DFT results

trigonal K2Pb2PSb (space group #156)
functional: rev-vdW-DF2
Debye temperature Θ_D from the average sound velocity: 157.7 K

MoAs2 (space group I4/mmm)
functional: PBE+D3(BJ)
electronic DOS in a window of about ±0.2 eV centered on the Fermi energy: 0.677 states/eV per atom
mean magnitude of the group velocity on the Fermi surface: 5.567 10⁵ m/s

cubic GeSn (space group #225)
functional: CHGNet 0.3.0 (machine-learned potential)
B_0: 58 GPa

trigonal P3Se2S (space group #164)
functional: DFT-LDA
remark: doubtful
electronic DOS in a window of about ±0.2 eV centered on the Fermi energy: 0.517 states/eV per atom

tetragonal HfTiVN3 (space group #107), +1.2% biaxial strain parallel to (001)
functional: GGA-PBEsol
electronic DOS in a window of about ±0.2 eV centered on the Fermi energy: 0.553 states/eV per atom
strain energy per atom: 6.025 meV atom⁻¹
avg. in-plane stress (+ = tension): 7.949 GPa

monoclinic ZnWO4 (space group #13)
functional: GGA-PBE
cell parameter a: 4.739 Å
cell parameter along the b axis: 5.819 Å
unit cell dimension c: 4.978 Å
ρ_calc: 7.579 g/cm3
mean nearest-neighbour distance: 1.893 Å
cell angle beta (conventional cell): 90.88 deg
experiment: a = 4.68, b = 5.712, c = 4.933 Å (wolframite, powder x-ray diffraction, on the paper's own axes), density = 7.872 g/cm³ (wolframite, 298 K, X-ray diffraction)

tetragonal Pb2HfZrO6 (space group #99)
functional: GGA-PBEsol
CBM effective mass: 0.32 m0

Sc4AlN5 (space group R-3m)
functional: GGA-PBE
enthalpy of formation: -1.7 eV per atom